First-principles data

Within r2SCAN, Na3La3SnGe2 (P-62m) is found to have a bulk modulus of 45 GPa.
Tl3ScF6 (P-1) was studied in r2SCAN, where its volume equals 18.2 Å³ per atom.
Within r2SCAN, AlP3O9 (R32) is found to have a formation energy of -2.55 eV per atom.
Within r2SCAN, ScIr2B2 (Fddd) (no spin) is found to have a shear modulus of 57 GPa and a Young's modulus of 157 GPa.
Within HSE06, CuLuSrSe3 (Cmcm, no. 63) is found to have a theoretical least direct gap of 2.17 eV.
NaRu2Si2 (I4/mmm) was studied in the learned potential PET-MAD, at its own relaxed structure and not DFT's, where its volume, as a learned potential alone relaxes it equals 16.35 Å³ per atom, its formation energy, as a learned potential alone relaxes it equals -0.371 eV per atom and its energy above rivals, as a learned potential alone relaxes it equals 157 meV per atom.
Within HSE06+D3, SO3I2Cl (P-1, no. 2) is found to have a volume of 22.8 Å³ per atom.
Within r2SCAN, LaNaGe (Pnma, no. 62) is found to have a magnetic moment of 0.00 μB per atom.
In3La (Pm-3m, no. 221) was studied in r2SCAN, where its shear modulus equals 29 GPa and its Young's modulus equals 75 GPa.
Within r2SCAN+rVV10, SnZnCs2O4 (I-4, no. 82) is found to have a formation energy of -1.74 eV per atom.
Mn3Co2RhAs3 (Amm2) was studied in r2SCAN, where its density equals 8.14 g/cm³, its energy above competing phases equals 32 meV/atom, its cohesive energy equals 4.05 eV/atom and its states at Fermi level equals 0.36 per eV per atom.
Within r2SCAN+rVV10, IrCu2O3 (C2/m, no. 12) is found to have a magnetic moment of 0.17 μB per atom.
CuBS2 (C222) was studied in PBEsol, where its theoretical least direct gap equals 1.72 eV. When CuBS2 (I-42d) is measured, the optical gap is 3.61 eV (at an unstated temperature, by diffuse reflectance, on a powder).
NdLi8C (I4/mmm, no. 139) was studied in r2SCAN+rVV10, where its formation energy equals 0.06 eV per atom.
Within r2SCAN, Rh2Te (Pnma) is found to have a magnetic moment of 0.00 μB per atom.
Mn2K9N6 (P-62m, no. 189) was studied in r2SCAN, where its largest atomic moment equals 0.41 μB.